Computed values

| Crystal | Symmetry | System | Method | Remark | Result | observed |
|---|---|---|---|---|---|---|
| Ag3In2 | C2/m | - | GGA-PBEsol | - | density of states within about 0.2 eV of the Fermi level 0.276 states/eV per atom | - |
| Se6 Sn2 V1 | P3̄1m, no. 162 | - | rVV10 | not the ground state; doubtful | formation energy -0.37 eV per atom | - |
| BaLa2MnS5 | I4/mcm | spins ferromagnetic | r²SCAN | - | formation energy -2.23 eV per atom | - |
| Co1 Pd4 | I4/mmm, no. 139 | 120° magnetic spiral | GGA-PBEsol | - | density of states within about 0.4 eV of the Fermi level 1.636 states/eV per atom; largest spin moment on one atom 1.900 μB; energy relative to the parallel start 235.8 meV per Co atom | - |
| Br1 Cl3 Cs2 Yb1 | Cmmm, no. 65 | - | GGA-PBEsol | doubtful | hole mass (harmonic mean over directions) 2.817 m_e | - |
| C4 Mo1 Nb2 Ta1 | P1̄, no. 2 | ordered variant in P1̄ | PET-MAD-S 1.6 (machine-learned potential) | - | elastic Debye temperature 572.3 K | - |
| Mn2 Mo1 Ni1 O6 | R3, no. 146 | - | r2SCAN-L | doubtful: it includes the strain energy of another functional's geometry | formation energy -1.73 eV per atom | - |
| Fe3 Ni2 | P4/mmm, no. 123 | +1.6% strain along [100], no Poisson relaxation | r²SCAN | - | net magnetic moment 1.97 μB per atom | unstrained Fe0.6Ni0.4 (alloy, Fm-3m): saturation moment per atom = 1.8 μB (experimental value quoted from Swartzendruber et al.) |
| B2 Ba1 Na2 O6 Sr1 | Cm, no. 8 | - | PBE0-1/3 | - | theoretical band gap 7.00 eV | - |
| Lu3 O1 | P6₃/mcm, no. 193 | - | r²SCAN | - | elastic constant C33 154.5 GPa; elastic constant C44 53.76 GPa; Poisson's ratio (Hill average) 0.242; longitudinal speed of sound in a polycrystal 3.660 km/s; transverse speed of sound in a polycrystal 2.136 km/s; elastic Debye temperature 253.8 K | - |
| Pb7Se3Te4 | R-3m | - | r²SCAN | - | lattice constant a 4.513 Å; lattice constant c 77.30 Å; density 8.029 g/cm³; mean distance to the nearest neighbour 3.162 Å; shortest distance from Se to its first shell of neighbours 3.112 Å; longest distance from Se to its first shell of neighbours 3.116 Å | - |
| Ge2 Ru1 | I4/mcm, no. 140 | - | vdW-DF-cx | - | theoretical band gap 0.00 eV | - |
| Br5 Cl1 Rb2 Ti1 | I4mm, no. 107 | same cell size and shape as Rb₂ZrClBr₅ | HSE | - | theoretical band gap 2.80 eV | - |
| Cu1 Ge1 P1 S1 | R3m, no. 160 | [0001], [11̄00] shear strain component = +1.5% | rMS-RPBEl | - | density of states within about 0.2 eV of the Fermi level 0.043 states/eV per atom | - |
| r-TiAl₂ | - | -1.5% (001) biaxial strain | DFT-LDA | - | density of states within about 0.4 eV of the Fermi level 0.461 states/eV per atom | - |
| Ba5 Hf4 Se13 | I4/mmm, no. 139 | - | r²SCAN | - | density 6.272 g/cm³; mean distance to the nearest neighbour 2.795 Å; lattice constant a 5.202 Å; lattice constant c 47.49 Å; mean distance from the Se site to its first shell of neighbours 2.613 Å | - |
| Al1 Ga6 Hg1 | P4/mmm, no. 123 | P = 10 GPa | r²SCAN | - | density 8.200 g/cm³; mean distance to the nearest neighbour 2.739 Å; mean distance from the Hg site to its 12 nearest neighbours 2.920 Å | - |
| Cu1 Ta1 W6 | P4/mmm, no. 123 | - | v2-sregTM | - | density of states within about 0.2 eV of the Fermi level 0.584 states/eV per atom | - |
| Ca1 O6 Pb2 Ti1 | F4̄3m, no. 216 | same cell size and shape as SrTiPb₂O₆ | EV93 | - | mean electron effective mass 0.37 electron masses | - |
| Al1 In3 P4 | R3̄m, no. 166 | +3% strain along [0001], no Poisson relaxation | GGA-PBEsol | - | theoretical band gap 0.00 eV | Al1 In3 P4 (alloy, P63mc): band gap = 2.05 eV (nanostructure, 300 K, cathodoluminescence) |
| Br3 H1 Sn1 | P6₃, no. 173 | - | rVV10 | - | mean electron effective mass 0.84 electron masses | - |
| Pt1 Ti1 | C2/m, no. 12 | - | HSE | - | density of states within about 0.4 eV of the Fermi level 0.741 states/eV per atom | - |
| molybdenum disulfide (MoS₂) | R3̄m, no. 166 | - | r2SCAN+SOC | doubtful: it includes the strain energy of another functional's geometry | formation energy -0.70 eV per atom | MoS2 (P63/mmc): formation enthalpy = -275 kJ/mol (298 K) |
| Au1 Bi1 Te1 | C2/c, no. 15 | - | r²SCAN | - | bulk modulus 31 GPa | - |
| Ag1 Co2 Hf2 | P4/mbm, no. 127 | - | r²SCAN | - | elastic constant C44 72.56 GPa; Poisson's ratio (Hill average) 0.311; longitudinal speed of sound in a polycrystal 4.480 km/s; transverse speed of sound in a polycrystal 2.344 km/s; elastic Debye temperature 311.1 K | - |
| anticotunnite magnesium silicide | - | uniaxial [001] strain of -0.8% | BEEF-vdW | - | volume 19.6 Å³ per atom | unstrained Mg2Si (Fm-3m): volume = 21.34 Å³/atom (diffraction) |
| LiAg4 | Immm | - | GGA-PBEsol | - | density of states within about 0.2 eV of the Fermi level 0.259 states/eV per atom; shear modulus (Hill average) 26.43 GPa; Young's modulus (Hill average) 72.24 GPa; Poisson's ratio (Hill average) 0.367; longitudinal speed of sound in a polycrystal 3.740 km/s; transverse speed of sound in a polycrystal 1.716 km/s | - |
| Mg3 O4 Zn1 | Pmmm, no. 47 | +2% (100) biaxial strain | rigid-ion Morse (force field) | - | volume 9.7 Å³ per atom | - |
| Cd1 Cu3 Ti8 | C2/m, no. 12 | +2.4% strain along [001], no Poisson relaxation | vdW-DF-cx | - | density of states within about 0.4 eV of the Fermi level 0.930 states/eV per atom | - |
| Bi1 Br6 In1 Rb2 | R3, no. 146 | - | HSE | - | lattice constant a 8.281 Å; lattice constant c 20.93 Å; density 3.905 g/cm³; mean distance to the nearest neighbour 3.031 Å | - |
| Ba2 O6 Ru1 Ti1 | P4/mmm, no. 123 | P4/mmm ordering, 67% unlike pairs | PET-OMat-S (machine-learned potential) | - | volume 13.1 Å³ per atom | - |
| MnFe5Al6 | P4/mmm | +2.25% shear strain between [110] and [001] | LAK | - | density of states within about 0.4 eV of the Fermi level 0.718 states/eV per atom; spin polarisation near the Fermi level -55.41 %; largest spin moment on one atom 3.194 μB | - |